Simulation summary

GLLB-SC predicts that PZT 50/50 (Pb₂ZrTiO₆) (Amm2) (+4.5% (001) biaxial strain) has a calculated Eg of 4.42 eV.
PBE predicts that aluminum niobate (AlNbO₄) (I-4m2) has a calculated Eg of 1.75 eV.
PBE predicts that CdPSr (P-6m2) has a calculated Eg of 0.00 eV.
LDA gives CdZnSe2 (I-42d) a calculated Eg of 0.72 eV. Experiment gives CdZnSe2 (alloy, F-43m) a band gap of 2.1 eV (experimental value quoted from Adachi's 2009 compilation).
optB88-vdW gives PbBi2Nb2O9 (I4/mmm) (at 16 GPa) a calculated Eg of 1.29 eV. Experiment gives PbBi2Nb2O9 (Cmc21) an optical gap of 2.88 eV (at an unstated temperature, by diffuse reflectance, on a powder).
r2SCAN predicts that a sheet of MoS₂Te₂W (ε_biax = +4.8% in plane) has a calculated Eg of 0.00 eV.
HSE06@PBE predicts that CdZn2O3 (P63mc) (+1.6% uniaxial strain along [0001]) has a calculated Eg of 1.60 eV.
GW (G0W0 from PBE) gives half-Heusler AuScSn (F-43m) (uniaxial ε_[001] = +3%, ε⊥ = 0) (remark: doubtful: the gap is so narrow that the bands may be crossed or inverted) a calculated Eg of 0.04 eV.